Calculated properties

[PET-OMat-S (machine-learned potential)] MAX-phase GaTa2C, substitutional Y on the Ta site, 1 in 16: energy of substitution = 0.32 eV
[AM05] BiSbOS2 (space group Cmc2_1, no. 36) (remark: doubtful: it includes the strain energy of another functional's geometry): ΔH_mix relative to Bi2OS2 (Cmc21) and Sb2OS2 (Cmc21) = 9.053 meV atom⁻¹
[vdW-DF-C09] IrTaCa (space group P4/nmm, no. 129): average DOS within approximately ±0.2 eV of the Fermi level = 0.650 states/eV per atom
[SevenNet-0+D3(BJ) (machine-learned potential)] Zn3Hg3CdTe7 (space group R3m, no. 160), neutral Hg vacancy (site 3 of 3), 42-atom cell, from the pure elements: E_form = 0.65 eV
[r2SCAN meta-GGA] Pt5Pd2Zn (space group C2/m), neutral Zn vacancy, 32-atom cell: average outward relaxation of the first-neighbor shell around the defect = -0.036 Å, displacement d_max of the most displaced host atom = 0.047 Å
[HSE06 hybrid DFT] (001) AgScTe2 surface (space group P-42_1m, no. 113), 4.6 Å film: CBM depth below vacuum = 3.77 eV
[r2SCAN meta-GGA] NaBTiO4 (space group I-4) (remark: doubtful): hole conductivity effective mass (directional harmonic mean) = 3.577 m_0
[r2SCAN meta-GGA] (100) Sn5SSe4 surface (space group C2/m, no. 12), 6.0 Å film: valence band maximum below the vacuum level = 4.97 eV
[HSE12s] Hf2TiN (space group Immm), (100) surface, 11.3 Å film: computed band gap = 0.00 eV
[r2SCAN meta-GGA] VTaO5 (space group P4/n, no. 85): V/N = 13.2 Å³/atom [lab value: VTaO5 (Pnma): volume 16.19 Å³/atom (diffraction)]
[rVV10] Cs2In2As2O (space group C2/m), Se substituting for As, 1 in 8: computed max. energy gap near E_F = 0.639 eV, computed HOMO-LUMO energy gap ΔE_HL = 0.000 eV
[GGA-PBEsol] MoWTa4, (110) film, about 9 Å thick, with Fe for the outermost W: electron work function = 4.53 eV
[HSE06 hybrid DFT] (100) Sn2Pb2S3Te surface (space group P-1, no. 2), 20.7 Å film (remark: doubtful: the cells may differ in a second way, such as a distortion that only some of them made, so their differences needn't come from the stated change): valence band maximum below the vacuum level = 4.61 eV
[GGA-PBEsol] Mg3FeO4 (space group Pm-3m): average DOS within approximately ±0.4 eV of the Fermi level = 0.371 states/eV per atom, spin polarisation of the electronic states near the Fermi level = -76.72 %, largest local spin magnetic moment μ_spin = 3.493 μ_B, ΔH_mix relative to FeO (Fm-3m) and MgO (Fm-3m) = 34.98 meV atom⁻¹
[LDA+U] (001) CuSrO4 surface (space group P-1, no. 2), 12.2 Å film (remark: doubtful: it includes the strain energy of another functional's geometry): surface energy = 0.90 J m-2
[r2SCAN meta-GGA] (010) GaZnFe4 surface (space group C2/m, no. 12), 8.1 Å film: mean nearest-neighbor separation = 2.467 Å, vertical distance between the film's topmost and bottommost nuclei = 6.242 Å, minimum interatomic distance = 2.438 Å
[HSE06 hybrid DFT] Ni2Pt3Fe7 (space group P2/m, no. 10), substitutional Co on the Fe site (site 4 of 5), 1 in 14 (remark: doubtful: the cells may be in different spin or electronic states, so their differences needn't come from the stated change): energy of substitution = -0.17 eV
[MACE-MPA-0 (machine-learned potential)] enargite Cu3AsS4, substitutional In on the Cu site (site 2 of 2), 1 in 12: energy of substitution = -0.12 eV
[r2SCAN meta-GGA] Cd5B3O9F (space group Cm), neutral B vacancy (site 2 of 2), 36-atom cell: total spin magnetic moment of the cell = 1 μ_B, largest local spin magnetic moment μ_spin = 0.403 μ_B
[HSE06 hybrid DFT] TiHf2N2O3 (space group Amm2, no. 38), neutral Hf-on-Ti antisite, 48-atom cell, from the pure elements (remark: doubtful: two programs disagree under PBEsol): E_form = -1.03 eV
[GGA-PBEsol] NbTaHf (space group P3m1, no. 156): V/N = 18.7 Å³/atom
[r2SCAN meta-GGA] BiRh4Sr2Sb3 (space group C222, no. 21), neutral Sr vacancy, 30-atom cell, from the pure elements: E_form = 3.58 eV
[OFR2] Fe11Si5 (space group Pm-3m, no. 221): average DOS within approximately ±0.4 eV of the Fermi level = 0.770 states/eV per atom, spin polarisation of the electronic states near the Fermi level = 40.38 %, largest local spin magnetic moment μ_spin = 2.618 μ_B
[r2SCAN meta-GGA] (100) Nb3Si2 surface (space group P4/mbm, no. 127), 16.8 Å film: surface energy = 2.57 J m-2
[r2SCAN meta-GGA] Mg8HfZr3Pb4 (space group I4/mmm): computed band gap = 0.00 eV
[r2SCAN meta-GGA] AlNiRu2Ti2 (space group P3m1, no. 156), neutral Ni-on-Al antisite, 36-atom cell, from the pure elements: E_form = 1.36 eV
[r2SCAN meta-GGA] Co2IrNiTi8 (space group I4/mmm, no. 139): net magnetization = 0.11 μB/atom
[GGA-PBEsol] Ga5N4As (space group R3m, no. 160), neutral N vacancy (site 4 of 4), 30-atom cell, from the pure elements (remark: doubtful: it relaxed to a cell whose proportions differ from the given one's by over 8%): E_form = 1.36 eV
[r2SCAN meta-GGA] pyrite-type SiN2: computed max. energy gap near E_F = 5.754 eV, computed HOMO-LUMO energy gap ΔE_HL = 5.754 eV
[mBJ] Nb2ScYO8 (space group P2, no. 3): hole conductivity effective mass (directional harmonic mean) = 2.232 m_0
[r2SCAN meta-GGA] Ir3Cr (space group Pm-3m, no. 221), substitutional Ta on the Ir site, 1 in 24: energy of substitution = -0.45 eV
[TM] NbTaC2 (space group P-1, no. 2): average DOS within approximately ±0.4 eV of the Fermi level = 0.338 states/eV per atom